DFT results

DFT-PBEsol gives a (001) film of CoSi (about 9 Å thick, with Fe for the outermost Co) an average DOS within approximately ±0.2 eV of the Fermi level of 0.708 states/eV per atom, a spin polarization P close to the Fermi level of -16.27 % and a largest local spin magnetic moment μ_spin of 0.787 Bohr magnetons.

DFT-PBEsol gives the (001) facet of Ru3Co (space group #12) (13.7 Å film) an average DOS within approximately ±0.2 eV of the Fermi level of 1.266 states/eV per atom and a spin polarization P close to the Fermi level of 0.63 %.

HSE06@PBE predicts that the (110) facet of BYNO (space group #225) (9.0 Å film) has a calculated bandgap energy of 3.85 eV. Experimentally, bulk Ba2YNbO6 (Fm-3m) has a band gap of 3.8 eV (powder, diffuse reflectance).

revPBE gives the (110) facet of NiCuZn2 (space group #123) (7.7 Å film) a calculated bandgap energy of 0.00 eV.

DFT-PBE predicts that the (100) facet of Pb5S4Se (space group #12) (18.5 Å film) has a surface energy γ of 0.35 J/m2.

DFT-PBEsol gives barium iron niobate (space group #123) (remark: not the ground state) a unit cell dimension a of 3.986 angstrom and a c-axis lattice parameter of 8.204 angstrom.

DFT (r2SCAN) gives an In-on-Sn substitution in Cs4Au7Sn2 (space group #166) (1 in 4) an average DOS within approximately ±0.4 eV of the Fermi level of 0.235 states/eV per atom.

DFT (LDA) gives a Sn-on-Zn substitution in PdZnAl4 (space group #97) (1 in 4) (remark: doubtful: it includes the strain energy of another functional's geometry) a ΔE_sub of 1.27 eV.

DFT-PBEsol gives the (11-20) surface of Pb2SnS2Te (space group P3m1) (4.3 Å film) (remark: doubtful: it includes the strain energy of another functional's geometry) a surface energy γ of 0.27 J/m2.

rev-vdW-DF2 gives a 2D sheet of orthorhombic antimony selenide (2 layers) an EA of 4.50 eV. Experimentally, Sb2Se3 (Pnma) has an electron affinity of 4.15 eV.

DFT (r2SCAN) gives VNbSe4 (space group #14) a net magnetization of 0.33 μB/atom.

DFT-PBEsol predicts that the (11-20) surface of GaSbP6 (space group R3m) (18.2 Å film) has a workfunction of 4.86 eV.

optB88-vdW predicts that the (11-20) facet of YGa2 (space group #191) (6.3 Å film) has a calculated bandgap energy of 0.00 eV. Experiment gives bulk YGa2 (C32, P6/mmm) a band gap of 0 eV (a metal, no gap).

DFT (r2SCAN) gives a neutral Si-on-C antisite defect in Ge3Si2C (space group #156) (24-atom cell, from the pure elements) an E_form of -2.39 eV.

hybrid DFT (HSE06) gives a 2D sheet of scandium(III) telluride (space group #166) (1 layer) a calculated bandgap energy of 1.11 eV.

DFT (LDA) predicts that a neutral Ba vacancy (site 3 of 3) in Ba4Ta2O9 (space group P63/m) (30-atom cell, from the pure elements) (remark: doubtful: it includes the strain energy of another functional's geometry) has an E_form of 9.34 eV.

rSCAN gives the (111) facet of cubic magnesium germanide (7.3 Å film) an EA of 2.54 eV.

DFT (r2SCAN) gives a Zr-on-Ti substitution in TiTaSi4 (space group #22) (1 in 6) a ΔE_sub of 0.21 eV.

revPBE+D3(BJ) gives a 2D sheet of δ-gallium selenide (1 layer) an EA of 3.52 eV. Experimentally, GaSe (phase not stated) has an electron affinity of 3.35 eV.

revPBE+D3(BJ) gives the (100) facet of LaSH (space group #129) (16.3 Å film) an ionization potential (IP) of 3.48 eV.

DFT (LDA) gives the (110) surface of rock-salt NaBr (space group Fm-3m) (8.4 Å film) a surface energy γ of 0.36 J/m2. Measurements on NaBr (Fm-3m) find a surface energy of 0.178 J/m² ((001) face, extrapolated to 0 K, cleavage or contact angle).

DFT-PBEsol gives RuIr (space group #187) an average DOS within approximately ±0.2 eV of the Fermi level of 0.914 states/eV per atom and an average Fermi velocity of 5.299 10⁵ m/s.

DFT (LDA) predicts that an As-on-Te substitution in TlGaSeTe (space group #187) (1 in 8) (remark: doubtful: it includes the strain energy of another functional's geometry) has a ΔE_sub of 0.78 eV.

DFT (r2SCAN) predicts that ZnTe (space group F-43m) has a calculated bandgap energy of 1.85 eV. In experiments on it, the band gap is 2.2 eV (approximate).